Computed values

Formula  Space group  Case  experiment  Method  Remark  Ionization potential [eV]
InS  P-6m2  sheet, 1 layer  -  LDA  -  6.56
orthorhombic ordered GaP0.4As0.4Sb0.2  Imm2  (100) slab, 4.0 Å film  -  PBEsol  -  4.66
6H-zinc sulfide  -  (10-10) slab, 4.4 Å film  ZnS (phase not stated): ionisation energy 7.5 eV  PBE  -  4.97
HgTe  F-43m  (110) surface, 13.8 Å film  HgTe (F-43m): ionisation energy 5.5 eV (photoelectric threshold)  PBE  -  4.45
Al2AsSb  R3m  (11-20) surface, 10.6 Å film  -  HSE06@PBE  -  5.29
θ-alumina  C2/m  (100) slab, 11.6 Å film  -  PBE0@PBE  -  8.70
monoclinic KO3Cl  P21/m  (010) surface, 11.2 Å film  -  BLYP  -  6.65
orthorhombic RbAlO2 (rubidium aluminate)  Pna2_1  (010) slab, 4.0 Å film  -  PBE  -  4.16
tetragonal germanium dioxide  -  (100) slab, 8.9 Å film  -  PBE+D3  -  8.41
baddeleyite-type titanium dioxide  -  (001) slab, 7.4 Å film  TiO2 (P42/mnm): ionisation energy 7.36 eV (single crystal, (001) face, photoelectron spectroscopy)  HSE06  -  8.71
trigonal Ge3SSeTe  P3m1  (11-20) slab, 7.9 Å film  -  LDA  -  4.96
CdZnTe2  R3m  (11-20) surface, 4.5 Å film  -  PBE  -  5.43
Cs2TiCl4Br2  Imm2  (110) surface, 12.0 Å film  -  PBE  -  6.19
Ga6STe5  -  isolated sheet  -  HSE06@PBE  doubtful  5.89
ordered InSe0.5S0.5  -  isolated sheet  -  HSE03  doubtful  6.61
CdZn4Se3Te2  R3m  (11-20) surface, 6.2 Å film  -  PBEsol  -  5.49
Al2NP  -  isolated sheet  -  PBEsol  -  4.62
orthorhombic ordered ZnS0.5Se0.5  Pmc2_1  (010) slab, 20.5 Å film  -  HSE06@PBE  -  6.42
orthorhombic Sr2CuO3 (distrontium cuprate)  Immm  (010) slab, 8.0 Å film  -  PBE  -  3.60
monoclinic AlCl3 (aluminum chloride)  C2/m  isolated sheet, 3 layers  -  PBE0@PBE  -  9.18
4H-silicon carbide  -  (10-10) slab, 8.0 Å film, hydrogen-capped  -  r2SCAN  -  5.21
β-germanium nitride  -  (0001) slab, 4.6 Å film  -  HSE06@PBE  -  6.92
monoclinic ordered In0.25Ga0.75Se  P2_1/m  isolated sheet, 2 layers  -  PBE+D3(BJ)  -  5.57
ordered W0.5Mo0.5Te1.5S0.5  -  isolated sheet  -  PBE  doubtful  5.12